Computed values

Task: estimate the HSE06 result for Ga3ZnSr2 in Cm, monoclinic.
Answer: density of electronic states g(E) within roughly 0.2 eV on either side of the Fermi level 0.282 states/eV per atom

Q: What does r²SCAN give for AgPt3Ru2 in P4/mmm, tetragonal?
A: The density of electronic states g(E) within roughly 0.2 eV on either side of the Fermi level is 1.239 states/eV per atom.

Q: What does PBEsol give for Al4NAs3 in Pmm2 (on the lattice of Ga4NAs3)?
A: The density of electronic states g(E) within roughly 0.2 eV on either side of the Fermi level is 0.040 states/eV per atom.

Q: What does r²SCAN give for Ge6SiC in P3m1, trigonal (+1.5% biaxial strain in the (0001) plane, other dimensions held)?
A: The density of electronic states g(E) within roughly 0.2 eV on either side of the Fermi level is 0.059 states/eV per atom, the E(ε) − E(0) is 5.601 meV/atom and the average in-plane normal stress (+ tensile, − compressive) is 2.935 GPa.

Q: What does HSE06 give for Al4WTi3 in C2, monoclinic?
A: The density of electronic states g(E) within roughly 0.2 eV on either side of the Fermi level is 0.553 states/eV per atom.

Task: estimate the r²SCAN result for Ta2Pd in P4/nmm (+0.75% shear strain between [001] and [100]).
Answer: density of electronic states g(E) within roughly 0.2 eV on either side of the Fermi level 0.784 states/eV per atom, E(ε) − E(0) 0.262 meV/atom and shear stress 0.670 GPa

Task: estimate the TM result for AlB2-type ScB2 (+0.8% biaxial strain in the (0001) plane).
Answer: density of electronic states g(E) within roughly 0.2 eV on either side of the Fermi level 0.299 states/eV per atom, average Fermi velocity 6.156 10⁵ m/s, E(ε) − E(0) 2.007 meV/atom and average in-plane normal stress (+ tensile, − compressive) 4.378 GPa

Task: estimate the HSE06 result for Ga2CuPd3 in P4/mmm, tetragonal.
Answer: density of electronic states g(E) within roughly 0.2 eV on either side of the Fermi level 0.293 states/eV per atom

Q: What does r2SCAN+rVV10 give for FeZrCa2O6 in Fm-3m, cubic (remark: doubtful: the run may have ended in a false, metastable or unconverged electronic or spin state)?
A: The density of electronic states g(E) within roughly 0.2 eV on either side of the Fermi level is 0.393 states/eV per atom, the near-EF spin polarization is -99.98 % and the largest local magnetic moment (spin contribution) is 1.782 μB.

Task: estimate the HISS result for In4NAs3 in P3m1 (at 6 GPa).
Answer: density of electronic states g(E) within roughly 0.2 eV on either side of the Fermi level 0.029 states/eV per atom

Task: estimate the v2-sregTM result for B19 PtV.
Answer: density of electronic states g(E) within roughly 0.2 eV on either side of the Fermi level 1.004 states/eV per atom and average Fermi velocity 3.160 10⁵ m/s

Q: What does r²SCAN give for In2AlMgSr2 in Cm, monoclinic?
A: The density of electronic states g(E) within roughly 0.2 eV on either side of the Fermi level is 0.381 states/eV per atom.

Q: What does r²SCAN give for RuLa3Sb in Pm-3m, cubic?
A: The density of electronic states g(E) within roughly 0.2 eV on either side of the Fermi level is 0.831 states/eV per atom.

Task: estimate the r2SCAN+SOC result for Cu3ZnMg4 in P4/mmm, tetragonal.
Answer: density of electronic states g(E) within roughly 0.2 eV on either side of the Fermi level 0.256 states/eV per atom

Task: estimate the HSE06 result for Sn2GaPtBa in I4mm, tetragonal.
Answer: density of electronic states g(E) within roughly 0.2 eV on either side of the Fermi level 0.292 states/eV per atom

Task: estimate the SCAN+rVV10 result for MoLaRa2O6 in Fm-3m, cubic (-0.5% biaxial strain in the (001) plane).
Answer: density of electronic states g(E) within roughly 0.2 eV on either side of the Fermi level 0.397 states/eV per atom, E(ε) − E(0) 0.873 meV/atom and average in-plane normal stress (+ tensile, − compressive) -1.512 GPa

Q: What does HSE06 give for D03 AlCu3 (+2% biaxial strain in the (111) plane)?
A: The density of electronic states g(E) within roughly 0.2 eV on either side of the Fermi level is 0.223 states/eV per atom, the average Fermi velocity is 14.29 10⁵ m/s, the E(ε) − E(0) is 7.367 meV/atom and the average in-plane normal stress (+ tensile, − compressive) is 4.980 GPa.

Q: What does AM05 give for TiHfN2 in P-3m1, trigonal?
A: The density of electronic states g(E) within roughly 0.2 eV on either side of the Fermi level is 0.319 states/eV per atom.

Task: estimate the HISS result for InAgZr2 in Pmmm, orthorhombic.
Answer: density of electronic states g(E) within roughly 0.2 eV on either side of the Fermi level 0.488 states/eV per atom, average Fermi velocity 5.900 10⁵ m/s, G_VRH 47.20 GPa, Young's modulus (Voigt–Reuss–Hill average) 123.3 GPa, Voigt-Reuss-Hill Poisson ratio ν_VRH 0.306 and longitudinal acoustic velocity (polycrystalline average) 4.583 km s⁻¹

Q: What does WC give for AgRh2Y3 in P4/mmm, tetragonal (+1.5% biaxial strain in the (001) plane) (remark: doubtful)?
A: The density of electronic states g(E) within roughly 0.2 eV on either side of the Fermi level is 0.715 states/eV per atom and the E(ε) − E(0) is 2.420 meV/atom.

Q: What does BLYP give for IrPtLaGe2 in I-4m2, tetragonal (remark: doubtful: it relaxed to a cell whose proportions differ from the given one's by over 8%)?
A: The density of electronic states g(E) within roughly 0.2 eV on either side of the Fermi level is 0.974 states/eV per atom.

Q: What does LDA+SOC give for L12 Fe3Ge?
A: The density of electronic states g(E) within roughly 0.2 eV on either side of the Fermi level is 0.949 states/eV per atom, the largest local magnetic moment (spin contribution) is 2.093 μB and the largest magnitude of the atomic orbital moment μL is 0.068 μB.
In the lab, Fe3Ge (Pm-3m) shows an ordered moment of 2.2 μB (for Fe, by magnetisation measurements).

Q: What does HSE06 give for Ni in Pm-3n, cubic?
A: The density of electronic states g(E) within roughly 0.2 eV on either side of the Fermi level is 0.126 states/eV per atom, the near-EF spin polarization is 77.28 % and the largest local magnetic moment (spin contribution) is 1.107 μB.
Measurements on Ni (Fm-3m) find an ordered moment of 0.6 μB (for Ni, reduced to saturation at 0 K).

Task: estimate the TM result for Mo3V4Hf in P4/mmm, tetragonal.
Answer: density of electronic states g(E) within roughly 0.2 eV on either side of the Fermi level 1.238 states/eV per atom

Task: estimate the LDA result for Mo3Ti3Ge2Si in P-62m, hexagonal (+2% uniaxial strain along [0001]).
Answer: density of electronic states g(E) within roughly 0.2 eV on either side of the Fermi level 0.927 states/eV per atom, E(ε) − E(0) 3.716 meV/atom and σ (uniaxial, tension positive) 3.966 GPa

Task: estimate the HSE06+D3(BJ) result for Pt2TiSe6 in P-3m1, trigonal (at 4 GPa).
Answer: density of electronic states g(E) within roughly 0.2 eV on either side of the Fermi level 0.156 states/eV per atom

Q: What does r2SCAN+rVV10 give for Pb2In2KCs in P4mm, tetragonal (+3.38% shear strain between [100] and [001]) (remark: doubtful)?
A: The density of electronic states g(E) within roughly 0.2 eV on either side of the Fermi level is 0.175 states/eV per atom.

Task: estimate the HSE12 result for Ti4C3 in R3m, rhombohedral (on the lattice of Mo4C3).
Answer: density of electronic states g(E) within roughly 0.2 eV on either side of the Fermi level 0.424 states/eV per atom

Q: What does r2SCAN-L give for ZrTiTe4 in P2/m (+1.2% biaxial strain in the (100) plane)?
A: The density of electronic states g(E) within roughly 0.2 eV on either side of the Fermi level is 0.341 states/eV per atom.

Q: What does WC give for VAgSi2 in P4/mmm?
A: The density of electronic states g(E) within roughly 0.2 eV on either side of the Fermi level is 0.553 states/eV per atom.

Task: estimate the rSCAN result for Sc2SbBi in P63/mmc, hexagonal (+1.5% biaxial strain in the (0001) plane).
Answer: density of electronic states g(E) within roughly 0.2 eV on either side of the Fermi level 0.190 states/eV per atom

Q: What does HSE06 give for SrAg2Cu in R3m?
A: The density of electronic states g(E) within roughly 0.2 eV on either side of the Fermi level is 0.320 states/eV per atom and the average Fermi velocity is 8.872 10⁵ m/s.